Calculated properties

Compound, Symmetry, Theory, Result, measured
ErPt4In, F-43m, DFT (r2SCAN), reflectivity (450 nm) 51 %; reflectivity (550 nm) 60 %; reflectivity (633 nm) 54 %; reflectivity (650 nm) 53 %, -
La2MnTiS6, P21/c, DFT (r2SCAN), m_e* at 22° from [101] 3.1 m0; effective electron mass in the b direction 3.2 m0; m_e* at 14° from [10−1] 8.5 m0, -
Cs3BiPu2Te6, C2/m, hybrid DFT (HSE06), computed direct band gap 2.26 eV, -
BaGaAl, P4/nmm, DFT (r2SCAN), number of electrons in occupied 5p states per Ba atom 5.9; occupied Ba 5p band center relative to the Fermi level -14.15 eV; number of electrons in occupied 4s states per Ga atom 1.3; occupied Ga 4s band center relative to the Fermi level -5.92 eV; number of electrons in occupied 4p states per Ga atom 2.8; occupied Ga 4p band center relative to the Fermi level -2.22 eV, -
hcp Re, -, DFT (r2SCAN), elastic tensor component C11 653 GPa; elastic tensor component C12 290 GPa; elastic tensor component C13 224 GPa; elastic tensor component C33 710 GPa; elastic tensor component C44 157 GPa, "C11 = 644.5 GPa (hexagonal, single crystal, 293 K, ultrasonic), C12 = 270 GPa (single crystal, 300 K), C13 = 206 GPa (single crystal, 298 K, adiabatic), C33 = 717 GPa (hexagonal, single crystal, 293 K, ultrasonic), C44 = 161 GPa (hexagonal, single crystal, 298 K)"
ScGaTeO6, P-31c, DFT (r2SCAN), number of electrons in occupied 3d states per Sc atom 1.0; normalized first moment of the occupied Sc 3d projected density of states about the VBM -2.70 eV; number of electrons in occupied 4s states per Ga atom 0.5; normalized first moment of the occupied Ga 4s projected density of states about the VBM -5.49 eV; number of electrons in occupied 4p states per Ga atom 0.7; normalized first moment of the occupied Ga 4p projected density of states about the VBM -3.57 eV, -
ordered Cs0.5Na0.5Br, P4/nmm, hybrid DFT (HSE06), computed direct band gap 5.43 eV; computed E_g^SOC 5.24 eV, -
CaAgNiF6, C2/c, r²SCAN+U shifted to the HSE06 gap, refractive index extrapolated to infinite wavelength 1.77; high-frequency relative permittivity 3.13; n(589 nm) 2.22; double refraction at long wavelengths 0.152; optical birefringence at 589 nm 0.124; optical absorption edge at 1 μm⁻¹ (direct transitions only) 1.99 eV, -